Calculated properties

## Cs2PuO2Cl4 (C2/m), (001) surface, 5.9 Å film
vdW-DF2 results
highest spin moment of any atom: 2.185 μB

## Al4 Co2 Mn1 (R-3m), neutral aluminum interstitial, 42-atom supercell
r²SCAN results
density of electronic states g(E) within roughly 0.4 eV on either side of the Fermi level: 0.342 states/eV per atom
cell spin magnetic moment: 0.000 μB
highest spin moment of any atom: 3.198 μB

## Ca2 In8 Rh1 (P4/mmm), neutral indium vacancy (site 3 of 3), 33-site supercell, all Δμ = 0 relative to the elemental phases
r²SCAN results
remark: doubtful
formation energy: 1.1 eV

## Al4 Co1 Ge2 Sc2 (I4/mmm), copper dopant on a germanium site, 1 of 8 replaced
GGA-PBEsol results
density of electronic states g(E) within roughly 0.4 eV on either side of the Fermi level: 0.374 states/eV per atom

## Co1 Cr4 Cu1 S8 (F-43m), neutral sulfur vacancy (next to 1 Co and 3 Cr), 28-site supercell, all Δμ = 0 relative to the elemental phases
HSE results
remark: doubtful: it includes the strain energy of another functional's geometry
formation energy: 1.8 eV

## CaTcF6 (Fm-3m), (110) surface, 8.8 Å film
r²SCAN results
average nearest-neighbor distance ⟨d<sub>NN</sub>⟩: 1.959 Å
extent of the slab's atomic coordinates along the surface normal: 8.476 Å
minimum distance between any two atoms: 1.837 Å

## Ag1 Ca1 Ge2 (Pnma), hafnium dopant on a calcium site, 1 of 8 replaced
rev-vdW-DF2 results
remark: doubtful: it includes the strain energy of another functional's geometry
ΔE<sub>sub</sub>: 1.6 eV

## CaIr2B2 (Fddd), (010) surface, 6.9 Å film
GGA-PBEsol results
surface energy γ: 2.1 J m⁻²

## BaCu2O2 (I41/amd), Co substituting for Cu, 1 in 12
mBEEF results
cell spin magnetic moment: 2.001 μB
highest spin moment of any atom: 1.900 μB

## Sn1 Ti2 V1 (P4/mmm)
GGA-PBEsol results
Debye characteristic temperature from elastic data: 393.9 K

## Hf2 N5 Ti2 V1 (R-3m), neutral titanium vacancy, 40-atom supercell
r²SCAN results
density of electronic states g(E) within roughly 0.4 eV on either side of the Fermi level: 0.384 states/eV per atom

## ScTi2N2 (Immm), (010) surface, 8.2 Å film
PBEsol+DMFT results
largest paramagnetic-state d-shell local moment at long times: 0.185 μB
largest instantaneous d-shell magnetic moment: 1.494 μB
m*/m<sub>band</sub>: 1.180

## HfPd2Au (P4/mmm), neutral Hf-on-Au antisite, 32-atom cell, from the pure elements
GGA-PBEsol results
formation energy: 0.5 eV

## LaCuAuGe2 (I-4m2), (100) surface, 10.7 Å film
r²SCAN results
average nearest-neighbor distance ⟨d<sub>NN</sub>⟩: 2.645 Å
extent of the slab's atomic coordinates along the surface normal: 9.238 Å
minimum distance between any two atoms: 2.475 Å

## Cl8 Cs1 I4 K3 Te2 (P-4m2)
r²SCAN results
density: 3.372 g/cm³
average nearest-neighbor distance ⟨d<sub>NN</sub>⟩: 2.919 Å
unit cell dimension a: 7.643 Å
cell length c: 10.93 Å
average distance from Cs to its 12 nearest neighbors: 3.858 Å
average distance from K to its 12 nearest neighbors: 3.834 Å

## Al6 Pt1 Rh5 (Cmmm), neutral aluminum vacancy (next to 6 Al, 1 Pt and 7 Rh), 36-site supercell, all Δμ = 0 relative to the elemental phases
MACE-MPA-0 (machine-learned potential) results
formation energy: 2.2 eV

## F6 Rb3 Sb1 (R3), tin dopant on an antimony site, 1 of 4 replaced
RS-DDH results
calculated gap between the highest occupied and lowest unoccupied levels: 3.673 eV
cell spin magnetic moment: 1 μB
highest spin moment of any atom: 0.265 μB

## Ag3 Co3 Cu1 (11-20) surface (R3m), 4.0 Å thick layer
PET-OMat-S (machine-learned potential) results
surface energy γ: 1.3 J m⁻²

## I6 Mn1 Rb2 (111) surface (Fm-3m), 19.2 Å thick layer
mTASK results
highest spin moment of any atom: 4.014 μB

## Ba4PdAg3 (Pmm2), Pt substituting for Pd, 1 in 4
HSE results
density of electronic states g(E) within roughly 0.4 eV on either side of the Fermi level: 0.593 states/eV per atom

## Hf1 Se2 Ta1 Te2 (P2/m), bismuth dopant on a hafnium site, 1 of 4 replaced
r2SCAN+D3(BJ) results
unit cell dimension a: 6.614 Å
unit-cell parameter b: 3.768 Å
cell length c: 6.538 Å
⟨d⟩ from the doped site to its 6 NNs: 2.911 Å
atomic volume change ΔΩ/Ω<sub>0</sub>: 3.480 %

## As7 Ga8 Sb1 (Pm), neutral arsenic antisite on the gallium site (site 4 of 8), 32-atom supercell
HSE results
calculated widest DOS gap near the Fermi level E<sub>F</sub>: 0.515 eV
calculated gap between the highest occupied and lowest unoccupied levels: 0.515 eV

## Au1 Ga6 Ru5 (Immm), neutral ruthenium vacancy (site 1 of 3), 24-atom supercell
rev-vdW-DF2 results
density of electronic states g(E) within roughly 0.4 eV on either side of the Fermi level: 0.461 states/eV per atom

## Hf1 S7 Sn3 Te1 (P3m1)
r2SCAN+D3(BJ) results
unit cell dimension a: 3.699 Å
cell length c: 24.26 Å

## Li2 Na2 O4 Pt1 (Cm)
r2SCAN+rVV10 results
remark: doubtful: a missing or small moment may come from starting with too little spin, or none
density of electronic states g(E) within roughly 0.4 eV on either side of the Fermi level: 0.705 states/eV per atom

## diplatinum silicide (P31m)
GGA-PBEsol results
unit cell dimension a: 6.475 Å
cell length c: 3.561 Å

## AuSb (Pnma), (100) surface, 12.3 Å film
MS-PBEl results
remark: doubtful: it includes the strain energy of another functional's geometry
surface energy γ: 0.6 J m⁻²

## Al1 Mn2 Si1 (I4/mmm)
HISS results
magnetic moment per atom: 1.6 μB/atom

## CrB-type zirconium monosilicide
r²SCAN results
unit cell dimension a: 3.774 Å
unit-cell parameter b: 9.945 Å
cell length c: 3.756 Å
density: 5.622 g/cm³
average nearest-neighbor distance ⟨d<sub>NN</sub>⟩: 2.591 Å
minimum distance between any two atoms: 2.438 Å
lab value: a = 3.752, b = 9.9, c = 3.749 Å (powder, Debye-Scherrer X-ray diffraction, on the paper's own axes); ZrSi (phase not stated): density 5.56 g/cm³ (X-ray)

## Au2 Ca1 In1 (P6<sub>3</sub>/mmc)
GGA-PBEsol results
C<sub>33</sub>: 127.9 GPa
C<sub>44</sub>: 32.64 GPa
Voigt-Reuss-Hill Poisson ratio ν<sub>VRH</sub>: 0.327
longitudinal sound velocity v<sub>l</sub> (polycrystalline): 3.429 km/s
transverse elastic wave velocity in the polycrystal: 1.738 km/s
Debye characteristic temperature from elastic data: 208.2 K

## In2 Se1 Te1 (P-3m1)
r2SCAN+rVV10 results
remark: doubtful: it includes the strain energy of another functional's geometry
enthalpy of formation: -0.5 eV per atom

## GdIrIn (P31m), Pd substituting for Ir (next to 6 Gd and 3 In), 1 in 9
SevenNet-0 (machine-learned potential) results
ΔE<sub>sub</sub>: -0.5 eV